Calculated properties

Measurements on FeGa3 (P42/mnm) find a formation enthalpy of -0.257 eV/atom (powder, 298 K, direct synthesis calorimetry). When FeGa<sub>3</sub> (P4<sub>2</sub>/mnm, No. 136) is calculated with MACE-MPA-0 (machine-learned potential), the heat of formation is -0.22 eV per atom.

When an isolated sheet of CrPO<sub>5</sub> (P4/n, No. 85) (number of layers: 1) is calculated with rVV10, the heat of formation is -1.99 eV per atom.

We ran PBEsol on Sc<sub>2</sub>ZrN<sub>3</sub> (P-3m1, No. 164) and found that its heat of formation is -2.07 eV per atom.

We ran SCAN+rVV10 on Mo2CoNi (I4/mmm) (remark: doubtful: it includes the strain energy of another functional's geometry) and found that its heat of formation is 0.04 eV per atom.